| Crystal | Symmetry | System | experiment | Theory | Result |
|---|---|---|---|---|---|
| GaBP2 | R3m, No. 160 | +1.5% biaxial strain in the (10-10) plane | - | DFT-HSE06 | calculated Eg^dir 1.965 eV |
| Pb4HgSe2Te3 | R3m, No. 160 | - | - | DFT (LDA) | calculated Eg^dir 0.530 eV |
| BaPO3 | Fm-3m, No. 225 | - | - | HSE12s | calculated Eg^dir 3.290 eV |
| Ga2AlPAs2 | I-4m2 | +1.6% biaxial strain in the (001) plane, other dimensions held | - | DD-r2SCANH | calculated Eg^dir 1.915 eV |
| LiRhS2 | P-3m1, No. 164 | +3% shear strain between [0001] and [1-100] | - | DFT-HSE06 | calculated Eg^dir 2.134 eV |
| BeAg2GeTe3Se | P1, No. 1 | - | - | DFT-HSE06 | calculated Eg^dir 1.324 eV; hole effective mass (harmonic mean over directions) 0.246 m_e |
| YVO4 | I41/amd | - | band gap 3.7 eV (phosphor host, Eu activated) | HSEsol | calculated Eg^dir 4.376 eV |
| KLaTl2I6 | R3, No. 146 | - | - | PBEsol+D3(BJ) | calculated Eg^dir 2.853 eV |
| cubic CaF2 | - | +1.5% uniaxial strain along [110], other dimensions held | unstrained CaF2 (fluorite, Fm-3m): smallest direct gap 11.7 eV (single crystal, Γ15-Γ1 interband transition, above exciton peak, reflection spectra) | WC | calculated Eg^dir 7.447 eV |
| low-pressure Mg3BN3 | - | - | - | r2SCANh | calculated Eg^dir 2.511 eV |
| ordered Ba0.5Sr0.5HfO3 | Imm2, No. 44 | - | - | HISS | calculated Eg^dir 6.393 eV |
| 2H-WS2 | P63/mmc | +0.75% uniaxial strain along [11-20] | unstrained WS2 (P63/mmc): smallest direct gap 1.97 eV (spectroscopic ellipsometry) | HSE06+D3(BJ) | calculated Eg^dir 2.201 eV |